formula & space group & system & method & remark & result & experiment \\
\hline
ordered Ge$_{0.5}$Sn$_{0.5}$ & Pmna, #53 & - & HSE06 & - & electronic density of states near the Fermi level (within about 0.2 eV) 0.027 states/eV per atom & - \\
PtSe$_{6}$SnTi & P3m1, #156 & - & r2SCAN+D3(BJ) & - & electronic density of states near the Fermi level (within about 0.2 eV) 0.137 states/eV per atom & - \\
calcium ferrate(IV) (CaFeO$_{3}$) & Pm$\bar{3}$m, #221 & on the lattice of BaFeO3 & r2SCAN+SOC & - & electronic density of states near the Fermi level (within about 0.2 eV) 0.160 states/eV per atom; largest single-site spin moment (m$_{max}$) 3.506 μ_B; maximum absolute site-resolved orbital moment m$_{orb}$ 0.011 μ_B & CaFeO3 (Pnma): ordered moment 3.5 μB (for Fe, the larger of two Fe moments, in a spiral model, at 15 K, by neutron diffraction, on a powder) \\
Y3NiZn2Al3 & P-62m & - & optB86b-vdW & - & electronic density of states near the Fermi level (within about 0.2 eV) 0.685 states/eV per atom & - \\
Ge$_{4}$Si$_{3}$Ti & Pm, #6 & - & HSE06 & - & electronic density of states near the Fermi level (within about 0.2 eV) 0.132 states/eV per atom & - \\
NbPSi & P4/nmm, #129 & +4.5% shear strain between [001] and [110] & PBEsol & - & electronic density of states near the Fermi level (within about 0.2 eV) 0.183 states/eV per atom; strain energy per atom 4.644 meV atom⁻¹; tangential stress 3.028 GPa & - \\
InSc$_{2}$Zr & P4/mmm, #123 & - & HSE06 & - & electronic density of states near the Fermi level (within about 0.2 eV) 0.676 states/eV per atom; mean magnitude of the group velocity on the Fermi surface 3.973 10⁵ m/s & - \\
tungsten diphosphide (WP$_{2}$) & C2/m, #12 & +3% biaxial strain in the (100) plane, other dimensions held & HSE06 & - & electronic density of states near the Fermi level (within about 0.2 eV) 0.172 states/eV per atom; strain energy per atom 37.34 meV atom⁻¹; average of the two in-plane principal stresses (tension taken as positive) 12.86 GPa & - \\
SSc$_{4}$ & R$\bar{3}$m, #166 & - & MS1 & - & electronic density of states near the Fermi level (within about 0.2 eV) 1.252 states/eV per atom & - \\
Al$_{3}$BaMg & I$\bar{4}$m2, #119 & - & PBEsol+D3(BJ) & - & electronic density of states near the Fermi level (within about 0.2 eV) 0.346 states/eV per atom & - \\
Zr2Se & P63/mmc & +1.5% biaxial strain in the (11-20) plane, other dimensions held & GFN1-xTB (tight binding) & doubtful: it relaxed to a cell whose proportions differ from the given one's by over 8% & electronic density of states near the Fermi level (within about 0.2 eV) 4.345 states/eV per atom; strain energy per atom 6.527 meV atom⁻¹; average of the two in-plane principal stresses (tension taken as positive) 1.378 GPa & - \\
N$_{2}$TeZr$_{2}$ & P6$_{3}$/mmc, #194 & +1% biaxial strain in the (0001) plane & r2SCAN+rVV10 & - & electronic density of states near the Fermi level (within about 0.2 eV) 0.078 states/eV per atom; strain energy per atom 3.004 meV atom⁻¹; average of the two in-plane principal stresses (tension taken as positive) 2.818 GPa & - \\
NiAs-type titanium arsenide & - & - & HSE06 & - & electronic density of states near the Fermi level (within about 0.2 eV) 0.576 states/eV per atom; mean magnitude of the group velocity on the Fermi surface 3.075 10⁵ m/s & - \\
CaCuY$_{2}$ & P4/mmm, #123 & - & PBEsol+SOC & - & electronic density of states near the Fermi level (within about 0.2 eV) 1.234 states/eV per atom; mean magnitude of the group velocity on the Fermi surface 2.209 10⁵ m/s & - \\
magnesium acetylide (MgC$_{2}$) & P6/mmm, #191 & on the lattice of MgB2 & vdW-DF3-opt2 & - & electronic density of states near the Fermi level (within about 0.2 eV) 0.435 states/eV per atom; mean magnitude of the group velocity on the Fermi surface 7.423 10⁵ m/s & - \\
Al$_{5}$CoNbTi & P4/mmm, #123 & - & r²SCAN & - & electronic density of states near the Fermi level (within about 0.2 eV) 0.529 states/eV per atom & - \\